| Formula | Space group | Case | Functional | Remark | Result | experiment |
|---|---|---|---|---|---|---|
| 4H-zinc monosulfide | - | - | DFT (LDA) | - | volume per atom 18.7 Å³/atom | volume 19.81 Å³/atom (4-layer polytype, diffraction) |
| Ti$_2$CN | P3m1 | - | DFT (LDA) | - | density of states N(E) averaged over approximately E$_F$ ± 0.4 eV 0.310 states/eV per atom | - |
| Hg2SSe | P63mc | - | DFT-PBEsol | - | lowest optical phonon frequency at Γ (imaginary shown as negative) 18.28 cm^-1 | - |
| CsCuVF$_6$ | C2/c | - | PBE+U | - | highest spin magnetic moment among all atomic sites 1.840 μ_B | - |
| WTeCrMoS$_{12}$ | P4 | - | DFT-PBEsol | - | volume per atom 25.6 Å³/atom | - |
| PbHfO3 | P4mm | - | DFT (r2SCAN) | doubtful | calculated direct band gap 3.100 eV | PbHfO3 (perovskite, Pbam): band gap 3.4 eV (optical measurement) |
| PbVH$_8$ | Amm2 | - | DFT-PBE | not the ground state | density of states N(E) averaged over approximately E$_F$ ± 0.2 eV 0.330 states/eV per atom; spin polarisation in the vicinity of the Fermi level 56.31 %; highest spin magnetic moment among all atomic sites 2.453 μ_B | - |
| SrLaCuO$_4$ | I4mm | - | DFT (r2SCAN) | - | a 3.843 Å; unit-cell edge length c 12.45 Å; crystallographic density D$_x$ 6.394 g/cm3; mean nearest-neighbour distance 2.107 Å; min. La–1NN distance 2.355 Å; maximum distance from La to its first-shell neighbors 2.734 Å | - |
| titanium | Fm$\bar{3}$m | - | EAM (force field) | - | modulus of rigidity (Hill average) 34.02 GPa; VRH-averaged elastic modulus E 91.53 GPa; elastic stiffness constant C$_{11}$ 119.9 GPa; elastic stiffness constant C$_{12}$ 87.82 GPa; elastic stiffness constant C$_{44}$ 55.99 GPa; Voigt-Reuss-Hill Poisson ratio ν$_{VRH}$ 0.345 | Ti (P63/mmc): shear modulus 44.8 GPa (polycrystal, 298 K), Poisson's ratio 0.34 (>99% pure); Ti (α, hcp, P63/mmc): Young's modulus 116 GPa (annealed) |
| AuBi$_2$ | Fm$\bar{3}$m | with the lattice vectors of AuIn$_2$ | SevenNet-0 (machine-learned potential) | - | elastic stiffness constant C$_{11}$ 145.6 GPa; elastic stiffness constant C$_{12}$ 109.0 GPa; elastic stiffness constant C$_{44}$ 0.17 GPa | - |
| SnGe$_2$O$_6$ | C2 | +2% equibiaxial strain in (010) | DFT-PBEsol | - | electron effective mass 0.39 m_e | - |
| Ge2Sb2S5 | - | sheet | DFT (LDA) | - | ionization potential (IP) 5.38 eV | - |
| Pt$_3$Fe | P4/mmm | - | DFT-PBE | - | density of states N(E) averaged over approximately E$_F$ ± 0.4 eV 0.954 states/eV per atom; highest spin magnetic moment among all atomic sites 3.344 μ_B | Pt3Fe (Pm-3m): ordered moment 3.3 μB (for Fe, neutron diffraction) |
| W$_4$SSe$_7$ | P3m1 | - | rev-vdW-DF2 | - | hole effective mass (harmonic mean over directions) 1.079 m_e | - |
| BaPCl | I4mm | - | PET-OMat-S (machine-learned potential) | - | volume per atom 33.5 Å³/atom | - |
| MnFeTi$_4$O$_8$ | F$\bar{4}$3m | - | PBE+U | - | density of states N(E) averaged over approximately E$_F$ ± 0.4 eV 0.618 states/eV per atom; spin polarisation in the vicinity of the Fermi level -35.67 %; highest spin magnetic moment among all atomic sites 4.413 μ_B | - |